First-principles data

We ran PBEsol on the magnesium cadmium zinc selenide MgCdZnSe3 (Imm2) and found that its bulk modulus is 54 GPa.

When Sc6IrRh3Sn2 intermetallic (I4mm) is calculated with SevenNet-0 (machine-learned potential), the bulk modulus is 119 GPa.

When Ag2MnCr2S6 (C2/m) is calculated with PBEsol, the bulk modulus is 56 GPa.

We ran MACE-MPA-0 (machine-learned potential) on Zr6SnGeSi2 (Amm2) and found that its bulk modulus is 118 GPa.

When the barium strontium tantalum nitride BaSr2TaN3 (Amm2) is calculated with PET-MAD-S 1.6+D3(BJ) (machine-learned potential), the bulk modulus is 72 GPa.

We ran MACE-MPA-0 (machine-learned potential) on LiCd2GaSe2S2 (Fmm2) and found that its bulk modulus is 40 GPa.

When LaSn (P21/m) is calculated with MACE-MPA-0 (machine-learned potential), the bulk modulus is 54 GPa.

We ran PET-OMat-S (machine-learned potential) on YCo2AlC (Cmcm) and found that its bulk modulus is 139 GPa.

We ran MACE-MPA-0 (machine-learned potential) on In4GaPAs4 (Cm) and found that its bulk modulus is 57 GPa.

When In2Al3Ga3Te4S4 (Cm) is calculated with PET-OMAD-S+D3(BJ) (machine-learned potential), the bulk modulus is 38 GPa.

When the cadmium mercury zinc selenide CdHgZn2Se4 (Pm) is calculated with PBEsol, the bulk modulus is 57 GPa.

We ran PBEsol on Ga2AlBAs4 (Cm) and found that its bulk modulus is 81 GPa.

We ran PBEsol on Hf2RuAu6 (C2/m) and found that its bulk modulus is 180 GPa.

We ran PET-OMAD-S+D3(BJ) (machine-learned potential) on BaSrAl4S4Se4 (C222) and found that its bulk modulus is 39 GPa.

When Co2PtNi2 intermetallic (R-3m) is calculated with PBEsol, the bulk modulus is 238 GPa.

When SnGe7Si4 (Pm) is calculated with PBEsol, the bulk modulus is 74 GPa.

We ran PBEsol on SrPtAuAl5 intermetallic (Imm2) and found that its bulk modulus is 89 GPa.

When the sodium lithium gold carbide NaLi2Au3C6 (R32) is calculated with PET-OMAD-S (machine-learned potential), the bulk modulus is 37 GPa.

We ran HSE06 on the calcium carbide Ca2C3 (Pnnm) and found that its bulk modulus is 65 GPa. Experiment gives Ca2C3 (monoclinic C2/m) a bulk modulus of 84 GPa (synchrotron powder XRD on decompression).

We ran PBEsol on the barium strontium magnesium silicide Ba4SrMg3Si4 (Pm) and found that its bulk modulus is 36 GPa.

When the gold indium antimonide Au2In3Sb (P-4m2) is calculated with PET-MAD-S 1.6 (machine-learned potential), the bulk modulus is 63 GPa.

We ran PET-OMat-S (machine-learned potential) on Ga2Al2TeSe5 (P1) and found that its bulk modulus is 27 GPa.

When WFe2Ni intermetallic (I-4m2) is calculated with PBEsol, the bulk modulus is 263 GPa.

When the potassium palladium nickel hydride K2PdNiH6 (P-3m1) is calculated with PET-OMat-S (machine-learned potential), the bulk modulus is 29 GPa.

When Ta3TiV6W2 (R3m) is calculated with PET-OMAD-S (machine-learned potential), the bulk modulus is 188 GPa.

We ran PET-OMAD-S (machine-learned potential) on MgSc2Zn intermetallic (P4/mmm) and found that its bulk modulus is 56 GPa.

We ran PBEsol on RaPo (Fm-3m) and found that its bulk modulus is 27 GPa.

We ran PET-OMat-S (machine-learned potential) on La2Rh3NiAs4 (P-4m2) and found that its bulk modulus is 122 GPa.

We ran r²SCAN on the rubidium potassium rhenium oxide RbK2ReO4 (I-4) and found that its bulk modulus is 35 GPa.

We ran rVV10 on the titanium zirconium molybdenum selenide Ti2ZrMoSe8 (C2/m) and found that its bulk modulus is 35 GPa.

When Rb2TeBrCl3I2 (Cm) is calculated with PBEsol, the bulk modulus is 10 GPa.

We ran HSE12+SOC on YNbN2O (Pmc2_1) and found that its bulk modulus is 184 GPa.